Simulation summary

| Formula | Symmetry | System | expt. | Functional | Remark | Top optical phonon [cm-1] |
|---|---|---|---|---|---|---|
| β-gallium(II) selenide | - | at 1 gigapascals | GaSe (hexagonal layered (beta), P63/mmc) at ambient pressure: highest zone-centre phonon 306.4 cm⁻¹ (single crystal, Raman scattering) | PBE+D3(BJ) | without LO-TO splitting | 309 |
| hafnium niobium chromium nitride Hf₃Nb₃CrN₇ | Cm | - | - | SevenNet-0 (machine-learned potential) | without LO-TO splitting | 597 |
| hexagonal lanthana | - | - | highest zone-centre phonon 408 cm⁻¹ (single crystal, Raman spectroscopy) | PBEsol | without LO-TO splitting | 439 |
| Bi₅Sb₃Se₁₂ | Pm | - | - | MACE-MPA-0+D3(BJ) (machine-learned potential) | without LO-TO splitting | 198 |
| Ge₃C₂Si | P6₃/mmc | - | - | r2SCAN | without LO-TO splitting | 401 |
| copper gallium aluminum oxide Cu₂GaAlO₄ | P-3m1 | (10-10) plane strained biaxially by +1.2% | - | PBEsol | without LO-TO splitting | 753 |
| Rh-Cd compound RhCd₂ | P4/mmm | - | - | WC | without LO-TO splitting | 235 |
| hexagonal diamond (carbon) | - | - | C (diamond, Fd-3m): highest zone-centre phonon 1332 cm⁻¹ (single crystal, T2g, Raman) | PET-OMAD-S (machine-learned potential) | without LO-TO splitting | 1279 |
| strontium nitride chloride (Sr₂NCl) | R-3m | (0001) plane strained biaxially by +2% | - | CHGNet 0.3.0+D3(BJ) (machine-learned potential) | without LO-TO splitting | 296 |
| molybdenum phosphide (MoP) | P-6m2 | +2.4% equibiaxial strain in (0001), other strain components zero | unstrained MoP (P-6m2): highest zone-centre phonon 409 cm⁻¹ (single crystal, Raman at room temperature) | SevenNet-l3i5 (machine-learned potential) | without LO-TO splitting | 352 |
| zirconium germanate (ZrGeO₄) | I-4m2 | - | ZrGeO4 (I41/a): highest zone-centre phonon 802 cm⁻¹ (powder, Raman spectroscopy) | PBE | without LO-TO splitting | 691 |
| magnesium zinc oxide MgZn₂O₃ | Imm2 | - | - | PBEsol | without LO-TO splitting | 540 |
| BaCaGe₂O₆ | P4/mmm | - | - | MACE-MPA-0 (machine-learned potential) | without LO-TO splitting | 720 |
| lead hafnium selenide PbHf₃Se₈ | Cmmm | - | - | PET-OMat-S (machine-learned potential) | without LO-TO splitting | 227 |
| molybdenum cobalt silicide MoCoSi₄ | P4/mmm | - | - | PBE | without LO-TO splitting | 420 |
| Zn2HfSnO6 | R3 | - | - | SevenNet-0 (machine-learned potential) | without LO-TO splitting | 686 |
| HfPtS4 | P2/m | - | - | PET-MAD-S 1.6+D3(BJ) (machine-learned potential) | without LO-TO splitting | 339 |
| rhombohedral antimony | R-3m | at 8 gigapascals | Sb (R-3m): highest zone-centre phonon 150 cm⁻¹ (at room temperature, by Raman spectroscopy, on crystalline antimony of 99.999% purity) | PBE | without LO-TO splitting | 105 |
| CaF2-type nickel disilicide | - | - | - | PBE | without LO-TO splitting | 313 |
| Mn-Fe-Ni compound MnFe₂Ni₉ | Cmmm | - | - | MACE-MPA-0 (machine-learned potential) | without LO-TO splitting | 274 |
| cadmium zinc selenide CdZnSe₂ | R3m | +3% equibiaxial strain in (0001), other strain components zero | - | Stillinger-Weber (force field) | without LO-TO splitting | 299 |
| PbSi₃C₄ | P3m1 | - | - | PBE | without LO-TO splitting | 878 |
| BiPO₅ | Cc | - | - | MACE-MPA-0 (machine-learned potential) | without LO-TO splitting | 1144 |
| LaB₁₂Si | P4/mmm | - | - | SevenNet-l3i5 (machine-learned potential) | without LO-TO splitting | 1236 |